monoclinic KLiNpCl$_{5}$ (C2/c, monoclinic) / r2SCAN+rVV10 / net spin moment: 0.50 Bohr magnetons per atom
tetragonal K$_{2}$FeGeTe$_{4}$ (I$\bar{4}$2m, tetragonal) / r2SCAN+rVV10 / net spin moment: 0.50 Bohr magnetons per atom
orthorhombic RbPuRuO$_{6}$ (Imma, orthorhombic) / r2SCAN meta-GGA / net spin moment: 0.22 Bohr magnetons per atom
YPuO2Te (I4mm) / r2SCAN meta-GGA / net spin moment: 1.00 Bohr magnetons per atom
hexagonal Sc$_{2}$In (P$\bar{6}$2m, hexagonal) / r2SCAN meta-GGA / net spin moment: 0.40 Bohr magnetons per atom
tetragonal Sc$_{2}$MgCoC (P4/mmm, tetragonal) / r2SCAN meta-GGA / net spin moment: 0.00 Bohr magnetons per atom
triclinic C$_{22}$H$_{16}$CoN$_{14}$S$_{2}$ (P$\bar{1}$, triclinic) / r2SCAN+rVV10 / net spin moment: 0.05 Bohr magnetons per atom
cubic V$_{2}$MnRu (Fm$\bar{3}$m, cubic) / r2SCAN meta-GGA / net spin moment: 0.01 Bohr magnetons per atom
monoclinic La$_{8}$ZnSi$_{2}$ (C2/m, monoclinic) / r2SCAN meta-GGA / net spin moment: 0.06 Bohr magnetons per atom
orthorhombic Sc$_{6}$MnCo$_{5}$ (Immm, orthorhombic) / r2SCAN meta-GGA / net spin moment: 0.40 Bohr magnetons per atom
hexagonal Sc$_{4}$MgC$_{2}$Te (P$\bar{6}$m2, hexagonal) / r2SCAN meta-GGA / net spin moment: 0.00 Bohr magnetons per atom
AgNiP4O12 (C2/c) / r2SCAN+U / net spin moment: 0.00 Bohr magnetons per atom
triclinic Fe$_{4}$(OH)$_{12}$·H$_{2}$O (P1, triclinic) / r2SCAN+U / net spin moment: 0.00 Bohr magnetons per atom
trigonal NaAgRhCl$_{6}$ (P$\bar{3}$1c, trigonal) / r2SCAN meta-GGA / net spin moment: 0.11 Bohr magnetons per atom
monoclinic Ca$_{2}$CrSbO$_{6}$ (P2$_{1}$/m, monoclinic) / r2SCAN+U / net spin moment: 0.00 Bohr magnetons per atom [experiment: Ca2CrSbO6 (P21/c): saturation moment per atom 0.236 μB (powder, 5 K, magnetometry)]
tetragonal Rh$_{2}$Pt$_{9}$Zn (P4/mmm, tetragonal) / r2SCAN meta-GGA / net spin moment: 0.00 Bohr magnetons per atom